Simulation summary

| crystal | symmetry | case | functional | remark | result | measured |
|---|---|---|---|---|---|---|
| W5Ta5N12 | P321 | - | DFT-PBEsol | - | average volume per atom 10.6 Å3/atom | - |
| VW3S2Se6 | Pm | - | PBE+D3(BJ) | doubtful | near-Fermi-level density of states (DOS, window half-width ≈ 0.4 eV) 0.272 states/eV per atom | - |
| SrSbP | P4/nmm | +0.8% biaxial strain in the (001) plane | DFT-PBEsol | - | average volume per atom 28.5 Å3/atom | - |
| cesium dichloroiodate | R-3m | - | DFT-PBE | - | average volume per atom 38.6 Å3/atom | volume = 35.27 Å³/atom (diffraction) |
| LuOI | P4/nmm | +2% biaxial strain in the (001) plane | PBE+D3(BJ) | - | average volume per atom 23.0 Å3/atom | unstrained LuOI (P4/nmm): volume = 22.80 Å³/atom (293 K, diffraction) |
| ordered ZnS0.5Se0.5 | P-4m2 | -1.2% uniaxial strain along [001] | PBE0@PBE | - | calculated energy band gap 3.29 eV | - |
| CuAl | P-6m2 | -1% uniaxial strain along [1-100] | PET-MAD-S 1.6 (machine-learned potential) | - | lowest q = 0 optical phonon frequency ν_opt (minus sign if imaginary) 180.8 cm⁻¹ | - |
| CdCu2Ni2Ge | P-6m2 | - | revPBE | - | near-Fermi-level density of states (DOS, window half-width ≈ 0.2 eV) 0.519 states/eV per atom | - |
| Pd2SrGe2 | I4/mmm | on the lattice of SrNi2Ge2 | DFT-PBEsol | - | near-Fermi-level density of states (DOS, window half-width ≈ 0.2 eV) 0.587 states/eV per atom; isotropically averaged Drude plasma energy 5.092 eV; ω_p (basal plane) 4.990 eV; Drude ħω_p (c-axis component) 5.290 eV; (ρλ)_avg over directions 10.98 10⁻¹⁶ Ω m²; basal-plane resistivity scaling figure of merit (ρ_0λ) 10.36 10⁻¹⁶ Ω m² | - |
| In2CuNi | P2/m | - | DFT-PBEsol | - | near-Fermi-level density of states (DOS, window half-width ≈ 0.4 eV) 0.360 states/eV per atom | - |
| ordered Sc0.5In0.5N | C2/m | - | LAK | - | calculated minimum direct energy gap 2.129 eV | - |
| VWS2Se2 | P3m1 | - | PBE+D3(BJ) | - | ρ 6.939 g/cm³; average nearest-neighbor distance ⟨d_NN⟩ 2.417 Å; unit-cell edge length a 3.220 Å; c lattice constant 12.17 Å; mean distance between the tungsten site and the 6 closest atoms 2.471 Å | - |